Simulation summary

ScSbS3 (P21/m) / an optimally tuned hybrid with spin-orbit coupling / theoretical bandgap energy: 1.53 eV
Al2Te2Se (Cc) / HSE06 / theoretical bandgap energy: 2.87 eV
lithium tungstate (Li2WO4) (Fd-3m, #227) / HSE06 / theoretical bandgap energy: 6.50 eV [observed: Li2WO4 (R-3): optical gap 4.1 eV (direct-transition Tauc fit, Kubelka-Munk Tauc plot)]
2H-molybdenum ditelluride (P6_3/mmc, #194) / G0W0 with spin-orbit coupling / theoretical bandgap energy: 1.05 eV [observed: band gap 0.86 eV (2H, 300 K, near-infrared transmission in diamond anvil cell)]
InBiLi4O6 (C2, #5) / DD-RSH-CAM with spin-orbit coupling / theoretical bandgap energy: 4.84 eV
CaAs2P (P-1) / HSE06 / theoretical bandgap energy: 0.29 eV
AuSeO3 (P-1, #2) / HSE06 / theoretical bandgap energy: 2.29 eV
Zr4AlSe8 (F-43m, #216) / r2SCAN / theoretical bandgap energy: 0.00 eV